Calculated properties

Within DFT-r2SCAN, the sodium aluminum tin oxide NaAlSnO₄ (#174) is found to have a mass per unit volume of 5.23 g cm⁻³, an E_hull (compound itself excluded from the hull) of 61 meV/atom and a crystal binding energy relative to isolated atoms of 5.10 eV atom⁻¹.
the zinc indium sulfide ZnIn₂S₄ (#82) was studied in r2SCANh, where its cell volume per atom equals 24 Å³/atom. Experiment gives ZnIn2S4 (R3m) a volume of 22.90 Å³/atom (diffraction).
the cesium cadmium fluoride Cs₃Cd₂F₇ (#139) (gap: HSE06, wavelength: 589, thickness: 500) was studied in r2SCAN+rVV10 with independent particles and HSE06's gap, where absorption reaches 1 per μm (remark: by direct transitions alone, 1.19 eV above the indirect gap), where its photon energy at which the absorption coefficient reaches 1 μm⁻¹ equals 7.02 eV.
the Li-Ag-Bi compound Li₂AgBi (#216) was studied in r2SCAN+rVV10, where its E_f equals -0.4 eV atom⁻¹.
Li5V3O8 (C2) was studied in DFT-r2SCAN, where its magnetic moment equals 0.1 Bohr magnetons per atom.
RbAuBr₃Cl (#4) was studied in DFT-HSE06, where its calculated energy band gap equals 2.5 eV.
Within DFT-HSE06, the sodium palladium hydride Na₃PdH₅ (#127) is found to have a calculated minimum direct band gap of 3.42 eV.
Within r2SCAN+rVV10, the potassium cobalt bromide KCoBr₃ (#167) is found to have a mass per unit volume of 4.24 g cm⁻³, an E_hull (compound itself excluded from the hull) of 46 meV/atom and a crystal binding energy relative to isolated atoms of 3.20 eV atom⁻¹.
Within DFT-r2SCAN, the vanadium oxide VO₂ (#162) is found to have a cell volume per atom of 10 Å³/atom. Experimentally, VO2 (P21/c) has a volume of 9.79 Å³/atom (diffraction).
Within DFT (LDA), NbMn6P4 (P-6m2) is found to have a magnetic moment of 0.4 Bohr magnetons per atom.
the Ho-Au compound HoAu₇ (#225) was studied in vdW-DF3-opt2 (remark: 4f moments left out), where its magnetic moment equals 0.0 Bohr magnetons per atom.
Within HSEsol, the zinc indium selenide ZnIn₂Se₄ (#82) is found to have an E_f of -0.7 eV atom⁻¹.
Y4Ir7Ga6 (Im-3m) was studied in DFT-PBE, where its bulk modulus B0 equals 145 GPa.
the rubidium beryllium phosphide Rb₄BeP₂ (#166) was studied in DFT-r2SCAN, where its cell volume per atom equals 36 Å³/atom.
AlP₃O₉ (#165) was studied in DD-r2SCANH, where its offset of the lowest direct gap above the band gap computed with DD-r²SCANH equals 0.02 eV.
Within r2SCAN+rVV10 with independent particles and G0W0's gap, at long wavelengths, spinel ZnSc₂S₄ (gap: G0W0, wavelength: 589, thickness: 500) is found to have a zero-frequency IPA refractive index n(0) of 2.47 and a zero-frequency birefringence at the independent-particle level of 0.000.